Calculated properties

BaCu₂CdF₈ (space group I422, no. 97) by r2SCAN+U → volume 14.1 Å³ per atom
Pb₂ReO₅ (space group P2/c, no. 13) by r2SCAN → volume 14.4 Å³ per atom
ZrVGe (space group P4/nmm, no. 129) by r2SCAN → volume 17.0 Å³ per atom
Zr₅Ru₆Sn (space group Immm, no. 71) by r2SCAN → volume 17.1 Å³ per atom
BiCoTeO₆ (space group P3̄1c, no. 163) by r2SCAN+U → volume 12.4 Å³ per atom
Ag₄Zn₅Al₂ (space group P2/m, no. 10) by r2SCAN → volume 15.9 Å³ per atom
Ag₅AuZn₆ (space group Immm, no. 71) by r2SCAN → volume 15.5 Å³ per atom
Ra₂LaSbO₆ (space group Fm3̄m, no. 225) by r2SCAN → volume 16.7 Å³ per atom
Cr₄GeC₂As (space group P6̄m2, no. 187) by r2SCAN → volume 11.9 Å³ per atom
TlCrPuO₆ (space group P3̄1c, no. 163) by r2SCAN → volume 12.7 Å³ per atom
BaYAlSe₄ (space group P2₁/m, no. 11) by r2SCAN+rVV10 → volume 27.6 Å³ per atom
NbNi₂Ru (space group P4/mmm, no. 123) by r2SCAN → volume 12.9 Å³ per atom
ordered Mg₀.₅Zn₀.₅MoN₂ (space group P3̄m1, no. 164) by r2SCAN → volume 9.8 Å³ per atom
SrMgIn₂I₆ (space group R3, no. 146) by r2SCAN+rVV10 → volume 41.4 Å³ per atom
TbPt₂Sn (space group P6₃/mmc, no. 194) by r2SCAN → volume 20.2 Å³ per atom
double perovskite Ba₂MgTeO₆ by r2SCAN → volume 13.5 Å³ per atom
C₆H₁₂N₂O₃ (space group P1̄, no. 2) by r2SCAN+rVV10 → volume 8.0 Å³ per atom [measured: volume = 8.55 Å³/atom (diffraction)]
RbK₂Sn₂Br₇ (space group Imm2, no. 44) by r2SCAN+rVV10 → volume 36.8 Å³ per atom
CaLa₅Ga₃ (space group P6₃/mcm, no. 193) by r2SCAN → volume 29.1 Å³ per atom
Y₂Au₄Zn₃Al (space group P4̄m2, no. 115) by r2SCAN → volume 19.4 Å³ per atom
La6Pt4Bi (space group Cmcm) by r2SCAN → volume 30.4 Å³ per atom
NbV₃W₄ (space group P4/mmm, no. 123) by r2SCAN → volume 15.0 Å³ per atom
KReH2Br8 (space group P-1) by r2SCAN+rVV10 → volume 28.8 Å³ per atom
Ba₄AuGa (space group P4/mmm, no. 123) by r2SCAN+rVV10 → volume 42.1 Å³ per atom
Sr₂MnUO₆ (space group P2₁/c, no. 14) by r2SCAN+U → volume 14.3 Å³ per atom
NaLi2Sb (space group Fm-3m) by r2SCAN → volume 19.7 Å³ per atom
Ca₃Ni₂Zn₉ (space group Immm, no. 71) by r2SCAN → volume 17.3 Å³ per atom
Ir2AuBe3 (space group P4/mmm) by r2SCAN → volume 11.5 Å³ per atom
TaPt2Zn (space group P4/mmm) by r2SCAN → volume 15.2 Å³ per atom
Ca₂Pd₂Cu₄P₅ (space group I4/mmm, no. 139) by r2SCAN → volume 15.5 Å³ per atom
Ca₂MnTaO₆ (space group P2₁/c, no. 14) by r2SCAN+U → volume 11.7 Å³ per atom
Y₂Ir₃Ge₅ (space group Cmc2₁, no. 36) by r2SCAN → volume 17.7 Å³ per atom